Ca<sub>2</sub>RuH<sub>6</sub> (calcium ruthenium hydride) in Fm-3m, #225 (lattice fixed to that of Sr<sub>2</sub>RuH<sub>6</sub>) was studied in GW (G0W0@PBE), where its calculated band-gap energy equals 3.7 eV.
Within DFT (r2SCAN), RbSnAs in P3m1 is found to have a m<sub>h</sub>* (harmonic average over directions) of 0.335 m_0.
Sc2SeS in R3m was studied in DFT (r2SCAN), where its a-axis length equals 3.685 angstrom, its unit-cell parameter c equals 19.40 angstrom, its D<sub>calc</sub> equals 4.388 g/cm3 and its nearest-neighbor distance averaged over all atoms equals 2.609 angstrom.
Within hybrid DFT (HSE06), Sc2BiSbSe2 in P4mm is found to have a calculated band-gap energy of 0.0 eV.
Within DFT (PBEsol), CaB<sub>2</sub>GeO<sub>6</sub> in R-3, #148 is found to have a volume per atom of 10 Å3/atom.
In<sub>4</sub>AlAs<sub>4</sub>Sb in R3m, #160 (shear strain of +2.25% between the [1-100] and [11-20] directions) was studied in DFT (PBEsol), where its min. optical phonon freq. at Γ (imag. as negative) equals 29.97 cm^-1.
Tl<sub>2</sub>ZnF<sub>4</sub> (thallium zinc fluoride) in I4/mmm, #139 was studied in PET-MAD-S 1.6 (machine-learned potential), where its formation energy per atom equals -2.2 eV/atom.
MgCdHgCuO<sub>4</sub> in Cm, #8 was studied in hybrid DFT (HSE06) (remark: doubtful: it includes the strain energy of another functional's geometry), where its formation energy per atom equals -1.1 eV/atom.
Within PET-MAD-S 1.6 (machine-learned potential), SrS in R3m is found to have a volume per atom of 28 Å3/atom. As measured, SrS (Fm-3m) has a volume of 27.14 Å³/atom (diffraction).
Sc<sub>3</sub>Al<sub>2</sub>AgSe<sub>8</sub> (scandium aluminum silver selenide) in R3m, #160 was studied in DFT (r2SCAN), where its volume per atom equals 24 Å3/atom.
Within DFT (PBEsol), TaFePtPd intermetallic in I-4m2, #119 is found to have a net magnetic moment μ of 0.5 Bohr magnetons per atom.
MgZn<sub>5</sub>CdTe<sub>7</sub> (magnesium zinc cadmium telluride) in Cm, #8 was studied in hybrid DFT (HSE06), where its formation energy per atom equals -0.7 eV/atom.
Within WC, ordered Mg<sub>0.25</sub>Hg<sub>0.75</sub>S in P-4m2, #115 (remark: doubtful: it includes the strain energy of another functional's geometry) is found to have a formation energy per atom of -0.5 eV/atom.
Within DFT (r2SCAN), MgCdSi2Sb3P in P1 is found to have a D<sub>calc</sub> of 4.426 g/cm3, a nearest-neighbor distance averaged over all atoms of 2.467 angstrom, an a-axis length of 6.139 angstrom, a b of 6.257 angstrom, a unit-cell parameter c of 7.166 angstrom and a mean nearest-neighbour (NN) distance of phosphorus for a coordination number of 4 of 2.429 angstrom.
MnPd<sub>5</sub> intermetallic in Cmmm, #65 was studied in hybrid DFT (HSE06), where its min. optical phonon freq. at Γ (imag. as negative) equals 119.7 cm^-1.
Sc<sub>4</sub>P<sub>3</sub>S in Cmmm, #65 was studied in r2SCAN+SOC, where its DOS near E<sub>F</sub> (about ±0.2 eV) equals 0.214 states/eV per atom.